First-principles data

Within PET-OMat-S (machine-learned potential), Al3PSb2 (space group P3m1) is found to have a mean atomic volume of 26.9 Å³ per atom. ordered GeZr0.5Ti0.5O3 (space group Pmm2) was studied in PBEsol, where its mean atomic volume equals 13.0 Å³ per atom. Within PET-OMat-S (machine-learned potential), ScInAl2N4 (space group Pm) (+3.6% uniaxial strain along [010]) is found to have a mean atomic volume of 12.9 Å³ per atom. Within PBE, Cu2Sb (space group P4/nmm) (-1.5% biaxial strain in the (001) plane) is found to have a mean atomic volume of 16.4 Å³ per atom. As measured, unstrained Cu2Sb (P4/nmm) has a volume of 16.28 Å³/atom (diffraction). Si3Ge2Sn (space group P3m1) was studied in PET-OMat-S (machine-learned potential), where its mean atomic volume equals 23.9 Å³ per atom. Rb2PdAgF6 (space group Fm-3m) was studied in vdW-DF-cx, where its mean atomic volume equals 16.2 Å³ per atom. Within rev-vdW-DF2, CrMoO6 (space group P21/m) (-0.75% biaxial strain in the (001) plane) is found to have a mean atomic volume of 12.3 Å³ per atom. PbGeF2I2 (space group R-3m) was studied in LDA, where its mean atomic volume equals 23.6 Å³ per atom. ordered SrZr0.5Ti0.5O3 (space group P4/mmm) was studied in LDA, where its mean atomic volume equals 12.7 Å³ per atom. Th2In (space group I4/mcm) was studied in PBEsol, where its mean atomic volume equals 29.4 Å³ per atom. Within PET-MAD-S 1.6 (machine-learned potential), Ag6ZnIn (space group P4/mmm) (-2.4% uniaxial strain along [100]) is found to have a mean atomic volume of 17.5 Å³ per atom. KAlHf2O6 (space group Amm2) was studied in PBE, where its mean atomic volume equals 14.3 Å³ per atom. Within PET-OMat-S (machine-learned potential), InGaAl5As7 (space group Cm) (+1% uniaxial strain along [010]) is found to have a mean atomic volume of 24.5 Å³ per atom. Within SCC-DFTB (tight binding), BC8 Si (at 4.5 GPa) is found to have a mean atomic volume of 17.8 Å³ per atom. When Si (Ia-3) at ambient pressure is measured, the volume is 18.26 Å³/atom (diffraction). ordered BaZr0.5Ti0.5O3 (space group P4/mmm) was studied in PBEsol, where its mean atomic volume equals 13.6 Å³ per atom. TaSi3C4 (space group P3m1) (+0.8% uniaxial strain along [0001]) was studied in PBE, where its mean atomic volume equals 11.6 Å³ per atom.